Calculated properties

When I6Pb2Pt [P-1, No. 2] is calculated with r2SCAN+rVV10, the average volume per atom is 38.5 Å³/atom.
We ran r2SCAN+rVV10 on Cs3F4S2Sb [P3m1, No. 156] and found that its average volume per atom is 27.3 Å³/atom.
We ran GGA-PBE on Eu2IO2 [I4/mmm, No. 139] and found that its average volume per atom is 23.3 Å³/atom.
We ran GGA-PBE on Os2TaTi [Cmmm, No. 65] and found that its average volume per atom is 15.5 Å³/atom.
When Al5FeGd3 [P-3m1, No. 164] is calculated with r²SCAN, the average volume per atom is 20.0 Å³/atom.
When CoCrIn2O6 [P2_1/c, No. 14] is calculated with r2SCAN+U, the average volume per atom is 10.2 Å³/atom.
When Cr2V2O7 [P-1] is calculated with r2SCAN+U, the average volume per atom is 10.0 Å³/atom.
We ran r2SCAN+rVV10 on SrEuH4 [P21/m] and found that its average volume per atom is 13.9 Å³/atom.
When FeGa2Se4 [P-42m, No. 111] is calculated with r²SCAN, the average volume per atom is 24.2 Å³/atom.
We ran r²SCAN on Ni6VW [P4/mmm, No. 123] and found that its average volume per atom is 11.2 Å³/atom.
We ran r²SCAN on LaRhSi [P213] and found that its average volume per atom is 21.8 Å³/atom.
We ran r2SCAN+rVV10 on CdHgP2S6 [P-31c, No. 163] and found that its average volume per atom is 22.0 Å³/atom.
When AgTe3 [C2, No. 5] is calculated with r²SCAN, the average volume per atom is 34.1 Å³/atom. In experiments on AgTe3 (R3m), the volume is 28.44 Å³/atom (diffraction).
We ran r²SCAN on LaNi4Si4 [Cmcm] and found that its average volume per atom is 14.2 Å³/atom.
When AgBaSi [P6_3/mmc, No. 194] is calculated with r²SCAN, the average volume per atom is 28.0 Å³/atom.
We ran r2SCAN+U on FeMnO8Re2 [P1, No. 1] and found that its average volume per atom is 11.3 Å³/atom.
We ran r²SCAN on K3ReO2(CN)4 [P-1] and found that its average volume per atom is 19.1 Å³/atom. Experimentally, it has a volume of 19.01 Å³/atom (diffraction).
When VF3 (vanadium(III) fluoride) [Imma, No. 74] is calculated with r²SCAN, the average volume per atom is 14.4 Å³/atom. In the lab, VF3 (R-3c) shows a volume of 12.95 Å³/atom (diffraction).
When VOF (vanadium(III) oxyfluoride) [Pca2_1, No. 29] is calculated with r2SCAN+U, the average volume per atom is 10.9 Å³/atom.
We ran GGA-PBE on Cs2O (cesium monoxide) [P4_2/nmc, No. 137] and found that its average volume per atom is 33.9 Å³/atom. As measured, Cs2O (R-3m) has a volume of 33.10 Å³/atom (diffraction).
When Ge2S6Sn [Fdd2, No. 43] is calculated with GGA-PBE, the average volume per atom is 31.1 Å³/atom.
We ran r²SCAN on Cs2AlF5 (cesium pentafluoroaluminate) [P-6m2, No. 187] and found that its average volume per atom is 20.9 Å³/atom. Measurements on Cs2AlF5 (Pmn21) find a volume of 19.29 Å³/atom (295 K, diffraction).
We ran GGA-PBE on AlLi3Rb2S4 [C222, No. 21] and found that its average volume per atom is 22.7 Å³/atom.
We ran r²SCAN on Pt2SiSn [Pmn2_1, No. 31] and found that its average volume per atom is 17.3 Å³/atom.